Computed values

crystal  symmetry  functional  remark  result  observed
orthorhombic NiGe  Pnma  r2SCAN  -  maximum phonon frequency 284 cm⁻¹; ⟨ω_ph⟩ 185 cm⁻¹; Debye temperature from the mean lattice vibrational frequency 355 K; largest gap in the phonon spectrum 0 cm⁻¹; ZPE 34.5 meV atom⁻¹; specific heat at constant volume at 298 K 0.354 J/(g K)  -
Sc3GaC  Pm-3m  r2SCAN  may be too low, without LO-TO splitting  maximum phonon frequency 602 cm⁻¹  -
Cd2As3I  C2/c, monoclinic  r2SCAN+rVV10  -  maximum phonon frequency 270 cm⁻¹; ⟨ω_ph⟩ 131 cm⁻¹; Debye temperature from the mean lattice vibrational frequency 251 K; largest gap in the phonon spectrum 21 cm⁻¹; ZPE 24.3 meV atom⁻¹; specific heat at constant volume at 298 K 0.248 J/(g K)  -
RbCuF3  I4/mcm, tetragonal  r2SCAN  -  maximum phonon frequency 537 cm⁻¹; highest longitudinal-optic mode frequency at the Brillouin zone centre 537 cm⁻¹; ⟨ω_ph⟩ 217 cm⁻¹; Debye temperature from the mean lattice vibrational frequency 417 K; largest gap in the phonon spectrum 0 cm⁻¹; ZPE 40.4 meV atom⁻¹  -
MgZn3Se4  P-43m, cubic  r2SCAN  -  maximum phonon frequency 321 cm⁻¹; highest longitudinal-optic mode frequency at the Brillouin zone centre 319 cm⁻¹; ⟨ω_ph⟩ 163 cm⁻¹; Debye temperature from the mean lattice vibrational frequency 313 K; largest gap in the phonon spectrum 62 cm⁻¹; ZPE 30.3 meV atom⁻¹  -
NdZnPO  R-3m  r2SCAN  -  maximum phonon frequency 533 cm⁻¹; highest longitudinal-optic mode frequency at the Brillouin zone centre 532 cm⁻¹; ⟨ω_ph⟩ 233 cm⁻¹; Debye temperature from the mean lattice vibrational frequency 446 K; largest gap in the phonon spectrum 21 cm⁻¹; ZPE 43.3 meV atom⁻¹  -
NiSi2  Cmce, orthorhombic  r2SCAN  -  maximum phonon frequency 416 cm⁻¹; ⟨ω_ph⟩ 268 cm⁻¹; Debye temperature from the mean lattice vibrational frequency 514 K; largest gap in the phonon spectrum 0 cm⁻¹; ZPE 49.8 meV atom⁻¹; specific heat at constant volume at 298 K 0.562 J/(g K)  -
CuAuAl2Se4  I-42m, tetragonal  r2SCAN  -  maximum phonon frequency 400 cm⁻¹; highest longitudinal-optic mode frequency at the Brillouin zone centre 400 cm⁻¹; ⟨ω_ph⟩ 172 cm⁻¹; Debye temperature from the mean lattice vibrational frequency 330 K; largest gap in the phonon spectrum 95 cm⁻¹; ZPE 32.0 meV atom⁻¹  -
chalcopyrite LiInSe2  -  r2SCAN+rVV10  -  maximum phonon frequency 369 cm⁻¹; highest longitudinal-optic mode frequency at the Brillouin zone centre 369 cm⁻¹; ⟨ω_ph⟩ 183 cm⁻¹; Debye temperature from the mean lattice vibrational frequency 350 K; largest gap in the phonon spectrum 103 cm⁻¹; ZPE 34.0 meV atom⁻¹  LiInSe2 (Pna21): Debye temperature = 265 K (calorimetric, adiabatic microcalorimetry from 2 K)
GdTi2O5  Pbam  r2SCAN+U  -  maximum phonon frequency 850 cm⁻¹; highest longitudinal-optic mode frequency at the Brillouin zone centre 850 cm⁻¹; ⟨ω_ph⟩ 359 cm⁻¹; Debye temperature from the mean lattice vibrational frequency 688 K; largest gap in the phonon spectrum 45 cm⁻¹; ZPE 66.7 meV atom⁻¹  -
AgGaSiSe4  I-4, tetragonal  r2SCAN+rVV10  -  maximum phonon frequency 444 cm⁻¹; highest longitudinal-optic mode frequency at the Brillouin zone centre 441 cm⁻¹; ⟨ω_ph⟩ 175 cm⁻¹; Debye temperature from the mean lattice vibrational frequency 335 K; largest gap in the phonon spectrum 93 cm⁻¹; ZPE 32.5 meV atom⁻¹  -
Cu2CdGeSeS3  Cm, monoclinic  r2SCAN  -  maximum phonon frequency 378 cm⁻¹; highest longitudinal-optic mode frequency at the Brillouin zone centre 377 cm⁻¹; ⟨ω_ph⟩ 185 cm⁻¹; Debye temperature from the mean lattice vibrational frequency 354 K; largest gap in the phonon spectrum 41 cm⁻¹; ZPE 34.4 meV atom⁻¹  -